Crystal	Space group	System	Theory	Result	experiment
quartz-type germanium dioxide	-	-	PBE0	calculated electronic band gap 6.23 eV	band gap = 6.6 eV (hexagonal, quartz type)
Ba2YInTe5	Cmc21	on the r2SCAN+rVV10 structure	PBE0	calculated E_g^dir 2.02 eV	band gap = 1.36 eV (powder, diffuse reflectance)